Compound, Symmetry, Case, experiment, Theory, Atomic volume [Å³ per atom]
BeCdSeTe, "Pmm2, #25", "biaxial ε∥ = +1.5%, (100) plane", -, r²SCAN, 26
CsY₂TlSe₄, "P6̄m2, #187", uniaxial strain ε = -0.5% along [0001], -, optB88-vdW, 31
Ag7Sn, Fm-3m, -, -, GGA-PBEsol, 17
monoclinic scandium oxide, -, uniaxial strain ε = -1.5% along [001], unstrained Sc2O3 (Ia-3): volume 11.96 Å³/atom (diffraction), GGA-PBEsol, 11
α-diplatinum silicide, -, uniaxial strain ε = +1% along [001], unstrained Pt2Si (I4/mmm): volume 15.49 Å³/atom (diffraction), MACE-MPA-0 (machine-learned potential), 16
LaYIn₂S₆, "Pmn2₁, #31", -, -, r²SCAN+SOC, 23
KZn₂BSe₃Cl₂, "R32, #155", -, -, N12, 28
Nb₂P₃, "P6̄m2, #187", -, -, rev-vdW-DF2, 17
InAl₃Sb₄, "P4̄m2, #115", -, -, PET-OMAD-S (machine-learned potential), 30
ScAlN₂, "P4̄m2, #115", "biaxial ε∥ = +1%, (001) plane", -, WC, 12
Eu₂Pd₄AsP₃, "Amm2, #38", -, -, r²SCAN, 18
CaZr2Ir2, I4/mmm, -3% biaxial strain in the (001) plane, -, HSE06, 22